DFT results

* MgY2SiO6 in I4/m: HSE06+BSE real part of the complex refractive index at 589 nm with excitonic effects 2.085
* N3PZr4 in No. 221: LDA mean atomic volume 13.1 Å3/atom
* Ac4N2Se3 in No. 12: r²SCAN E_form -2.03 eV/atom
* AsGa2P in No. 156, (0001)-plane biaxial strain: +1%: r²SCAN mean atomic volume 21.8 Å3/atom
* AlGaRu2 in No. 225, constrained to the Co2GaAl lattice: r²SCAN (remark: without LO-TO splitting) highest-frequency Γ mode without LO–TO splitting 426 cm^-1
* AgAlZr2 in No. 123: EAM (force field) (remark: without LO-TO splitting) highest-frequency Γ mode without LO–TO splitting 232 cm^-1
* HfMoP in No. 189: r²SCAN resistivity ρ at 300 K 44.7 μΩ·cm
* Al3Ga2P3Se3 in No. 25: HSEsol theoretical E_gap 1.71 eV
* CuAlSn2O6 in R3: PBEsol (remark: doubtful: the average over energy may be far from the value at the Fermi level itself, and can even change the other way) near-Fermi-level density of states (DOS, window half-width ≈ 0.2 eV) 0.695 states/eV per atom
* CN6O in No. 62: r2SCAN+D3(BJ) mean atomic volume 13.1 Å3/atom; vs experiment: volume = 13.58 Å³/atom (150 K, diffraction)
* Au2BaSi2 in No. 139: PET-MAD-S 1.6 (machine-learned potential) elastic modulus C44 54.40 GPa, Poisson's ratio from the Hill-averaged bulk and shear moduli 0.296, polycrystalline longitudinal elastic wave velocity vl 3.737 km s⁻¹, transverse wave speed cT in a polycrystalline solid 2.010 km s⁻¹, θD from elastic constants 241.1 K
* HgIn4SeTe2 in No. 10, at 1 GPa: LDA near-Fermi-level density of states (DOS, window half-width ≈ 0.2 eV) 0.405 states/eV per atom
* Ag2SnSeTe2 in Cmc21: BEEF-vdW (remark: doubtful: it includes the strain energy of another functional's geometry) E_form -0.14 eV/atom
* Ag4SiGeSe6 in Cm, on the lattice of Ag4SiGeS6: PBEsol (remark: without LO-TO splitting) highest-frequency Γ mode without LO–TO splitting 485 cm^-1
* FH3K2Mg in No. 71, (001) plane strained biaxially by +2%, remaining dimensions unchanged: PBEsol low-frequency dielectric constant 8.3
* silver(III) oxide in No. 43, uniaxial [001] strain of +3%: DD-RSH-CAM+SOC theoretical E_gap 2.31 eV
* BiInS3 in P21/m, +1.6% biaxial strain in the (010) plane: PET-OMat-S (machine-learned potential) mean atomic volume 27.2 Å3/atom
* RbBaAs in P63/mmc: PET-OMat-S (machine-learned potential) elastic modulus C44 20.22 GPa, Poisson's ratio from the Hill-averaged bulk and shear moduli 0.257, polycrystalline longitudinal elastic wave velocity vl 3.018 km s⁻¹, transverse wave speed cT in a polycrystalline solid 1.726 km s⁻¹, θD from elastic constants 172.9 K
* B2 nickel monoaluminide in No. 221, shear strain of +3% between the [110] and [001] directions: LDA (remark: without LO-TO splitting) highest-frequency Γ mode without LO–TO splitting 334 cm^-1
* vanadium aluminum carbide in No. 160: PBEsol near-Fermi-level density of states (DOS, window half-width ≈ 0.2 eV) 0.529 states/eV per atom, ⟨vF⟩ 3.241 10⁵ m/s, modulus of rigidity (Hill average) 139.1 GPa, Hill Young's modulus EH 333.0 GPa, elastic modulus C11 362.2 GPa, elastic modulus C12 79.14 GPa; vs experiment: V2AlC (P63/mmc): shear modulus = 116 GPa (polycrystal, ultrasonic speeds of sound), Young's modulus = 235 GPa
* AsBe2K2P in No. 187: r²SCAN E_form -0.54 eV/atom
* GaPtSn2Sr in No. 42: PET-OMat-S (machine-learned potential) mean atomic volume 24.9 Å3/atom
* Cu2HfSe4Zn in No. 121: r²SCAN mass density 6.218 g cm⁻³, mean nearest-neighbor separation 2.443 angstrom, length of lattice vector a 5.718 angstrom, cell parameter along the c axis 11.22 angstrom, mean distance d_avg of the 4 nearest atoms from the Hf site 2.533 angstrom
* PdPt2Sn4 in No. 8: AM05 theoretical E_gap 0.00 eV